Compound	Symmetry	System	Method	Remark	Result	lab value
CuSn$_2$Zr	#129	-	PBEsol	-	lattice constant a 4.134 Å; lattice constant c 9.148 Å; density 8.332 g/cm³; mean distance to the nearest neighbour 2.786 Å	a = 4.135 Å
AlN$_3$ScY	#44	-	PW91	doubtful	electron effective mass 0.30 electron masses	-
NbO$_5$Ta	#11	-	optB88-vdW	-	calculated smallest direct gap 2.778 eV	-
Cd$_2$Eu$_2$PSi	#59	-	PBE+U	-	magnetic moment 2.41 μB per atom	-
AsClH$_2$Li$_2$	#25	-	PBE	-	volume 16.6 Å³ per atom	-
AuCu$_3$O$_2$	#166	-	MACE-MPA-0 (machine-learned potential)	-	bulk modulus 89 GPa	-
Na$_3$Nb$_2$O$_9$Ta	#164	-	PET-OMat-S (machine-learned potential)	-	volume 12.8 Å³ per atom	-
N$_2$Ni$_2$O$_7$	#12	-	PBE+U	-	volume 9.5 Å³ per atom	-
Sn3SiGe5C9	P31m	+2% biaxial strain in the (0001) plane	PBEsol	-	hole mass (harmonic mean over directions) 0.341 m_e; energy relative to the unstrained cell 12.33 meV/atom; mean in-plane stress, positive in tension 7.442 GPa	-
α-nickel monosulfide	-	-	PBEsol	-	volume 12.7 Å³ per atom	volume = 13.71 Å³/atom (300 K, diffraction)
ordered WS$_{1.75}$Se$_{0.25}$	#6	-0.8% biaxial strain parallel to (001)	PBE+D3(BJ)	-	volume 17.5 Å³ per atom	-
B$_2$NP	#160	+0.75% biaxial strain parallel to (0001)	GW (G0W0@PBE)	-	calculated band gap 1.37 eV	-
FeNiO$_2$	#12	ε_[010] = +0.5%, uniaxial	PBEsol	-	volume 9.1 Å³ per atom	-
antimony tritelluride (Sb$_2$Te$_3$)	#166	-	r2SCAN+rVV10	without LO-TO splitting	highest zone-center phonon 173 cm⁻¹	highest zone-centre phonon = 166.4 cm⁻¹ (Raman)
wurtzite CdSe	P63mc	-	PBE+D3	-	volume 28.6 Å³ per atom	volume = 28.05 Å³/atom (diffraction)
CGe$_2$Si$_3$	#156	-	LAK	-	formation energy 0.39 eV per atom	-
titanium monosilicide (TiSi)	#65	strained +3.38% in shear between [010] and [001]	r²SCAN	without LO-TO splitting	highest zone-center phonon 370 cm⁻¹	-
Ba3SrZr2Nb2O12	I4mm	-	PBEsol	-	lattice constant a 5.818 Å; lattice constant c 16.46 Å; density 6.317 g/cm³; mean distance to the nearest neighbour 2.208 Å; shortest distance from Ba to its first shell of neighbours 2.885 Å; longest distance from Ba to its first shell of neighbours 2.973 Å	-
CoFe$_3$NiPt	#99	+1% biaxial strain parallel to (001)	PBEsol	-	lattice constant a 2.667 Å; lattice constant c 9.985 Å; density 11.23 g/cm³; mean distance to the nearest neighbour 2.473 Å; shortest distance from Ni to its first shell of neighbours 2.461 Å; longest distance from Ni to its first shell of neighbours 2.667 Å	-
Ba$_2$O$_8$Si$_2$Ti	#100	-	PBE	doubtful	electron effective mass 3.29 electron masses	-
ZrSnGe2O8	Cmmm	-	PBEsol	-	static dielectric constant 18.0	-
yttrium orthotantalate (YTaO$_4$)	#115	at 10 GPa	LDA	-	calculated smallest direct gap 2.555 eV	YTaO4 (C2/c) at ambient pressure: band gap = 5.0 eV (transmittance)
Al$_2$GaPtRu$_2$	#65	lattice fixed to that of PtNi$_2$GaAl$_2$	PBE	-	density of states at the Fermi level 0.213 states/eV per atom	-
AlBrLiP	#186	lattice fixed to that of LiAlPCl	PBEsol	-	density of states within about 0.2 eV of the Fermi level 0.245 states/eV per atom	-